First-principles data

Calculations on HfTi2SnS8 (P3m1) with r2SCAN+rVV10 yield a calculated min. direct gap of 0.743 eV.
In the lab, SnBr2 (Pnma) shows a band gap of 3.4 eV (powder, 300 K, diffuse reflectance). Calculations on SnBr2 (tin dibromide) (Pnma, orthorhombic) with MS1 yield a calculated min. direct gap of 2.702 eV.
Calculations on vacancy-ordered double perovskite cesium hexabromotellurate(IV) (-0.75% uniaxial strain parallel to [001]) with r2SCAN0 yield a calculated min. direct gap of 3.803 eV.
Calculations on MoOBr4 (I4, tetragonal) with r2SCAN+rVV10 yield a calculated min. direct gap of 0.765 eV.
With LDA, we obtain for Ba2GeO4 (I4/mmm) a calculated min. direct gap of 2.884 eV.
With DD-RSH-CAM, we obtain for Al5Sb3Te3 (Pmm2, orthorhombic) (+1% biaxial strain parallel to (001)) a calculated min. direct gap of 1.528 eV.
With r2SCAN, we obtain for Ta2LuLaN4O2 (Fmm2, orthorhombic) a calculated min. direct gap of 1.750 eV.
With evGW0@r2SCAN, we obtain for LaNa3As2 (P-3m1, trigonal) a calculated min. direct gap of 2.228 eV.
Calculations on C4H11NO2Se (Pmn21, orthorhombic) (fixed C4H11NO2S cell) with r2SCAN+D3(BJ) yield a calculated min. direct gap of 4.517 eV.
Calculations on Nb2Mg2SrO8 (R3m, rhombohedral) with r2SCAN-L yield a calculated min. direct gap of 3.890 eV.
With rev-vdW-DF2, we obtain for Sb4SeSTe4 (Pm, monoclinic) a calculated min. direct gap of 0.219 eV.
With HSE06, we obtain for Sn3GeO8 (Immm, orthorhombic) a calculated min. direct gap of 2.825 eV.